With DFT-r2SCAN, we obtain for MnNb$_4$S$_8$ (space group P6$_3$/mmc) a calculated E$_g$ of 0.00 eV.
With r2SCAN+rVV10, we obtain for CaI$_2$ (space group P$\bar{3}$m1) a calculated E$_g$ of 3.92 eV. Experimentally, it has a band gap of 6.0 eV.
With DFT-HSE06, we obtain for CaAg$_2$SiSe$_4$ (space group I222) a calculated E$_g$ of 1.02 eV.
With DFT-HSE06, we obtain for Ba$_2$GeP$_2$ (space group P2$_1$/c) a calculated E$_g$ of 0.95 eV.
With r2SCANh, we obtain for Ba$_{12}$Sr$_4$Ti$_{15}$SnO$_{48}$ (space group R3m) a calculated E$_g$ of 3.65 eV.
Calculations on CuZn8Ta15N32 (space group C2) with DFT-HSE06 yield a calculated E$_g$ of 0.70 eV.
Calculations on Zn2SnSiP4 (space group I-4) with DFT-HSE06 yield a calculated E$_g$ of 1.93 eV.
With r2SCAN+rVV10, we obtain for AgIn$_2$SbTe$_2$ (space group Cm) (treated as non-magnetic) a calculated E$_g$ of 0.28 eV.
Calculations on TbSeI (space group Pmmn) with DFT-HSE06 (remark: 4f levels left out) yield a calculated E$_g$ of 2.95 eV.
With DFT-r2SCAN, we obtain for HfTaN$_2$ (space group P4/mmm) a calculated E$_g$ of 0.00 eV.
Calculations on Zn2ScSbO6 (space group R3) with DFT-HSE06 yield a calculated E$_g$ of 4.49 eV.
With DFT-HSE06, we obtain for LaMoN3 (space group C2/c) a calculated E$_g$ of 3.09 eV.
Calculations on Ba$_6$Sc$_2$Ga$_4$O$_{15}$ (space group Cc) with DD-RSH-CAM with spin-orbit coupling yield a calculated E$_g$ of 6.43 eV.
Calculations on PmS$_2$ (space group P2$_1$/c) (start: r²SCAN) with GW (G0W0@r2SCAN) (remark: 4f levels left out) yield a calculated E$_g$ of 1.41 eV.
With DFT-HSE06, we obtain for Dy₂PbTe₄ (space group P2/m, monoclinic) (remark: 4f levels left out) a calculated E$_g$ of 1.65 eV.
With DD-r2SCANH with spin-orbit coupling, we obtain for Sr$_2$ScNbO$_6$ (space group P2$_1$/c) a calculated E$_g$ of 5.42 eV.
Calculations on orthorhombic antiperovskite Ca$_3$GeO (space group Pnma) with DD-RSH-CAM with spin-orbit coupling yield a calculated E$_g$ of 0.56 eV. Measurements on Ca3GeO (Imma) find a band gap of 0.8 eV (powder, diffuse reflectance).
Calculations on CsDyMo₂O₈ (space group Pccm) (no spin) with r2SCAN+rVV10 (remark: 4f levels left out) yield a calculated E$_g$ of 3.91 eV.
Calculations on ZnAl$_{10}$O$_{16}$ (space group R3m) with DFT-r2SCAN yield a calculated E$_g$ of 5.34 eV.
Calculations on Ti$_2$ON$_2$ (space group Cmc2$_1$) with r2SCAN+rVV10 yield a calculated E$_g$ of 2.47 eV.
With DFT-HSE06, we obtain for BaGa2B2O7 (space group Cmcm) a calculated E$_g$ of 6.10 eV.
Calculations on ZnGeTeO6 (space group P321) with DFT-HSE06 yield a calculated E$_g$ of 3.75 eV.
Calculations on Zn4OS3 (space group P-43m) with DD-r2SCANH with spin-orbit coupling yield a calculated E$_g$ of 2.78 eV.
Calculations on Ag$_2$Al$_2$Se$_3$S (space group C2) with r2SCAN+rVV10 yield a calculated E$_g$ of 2.01 eV.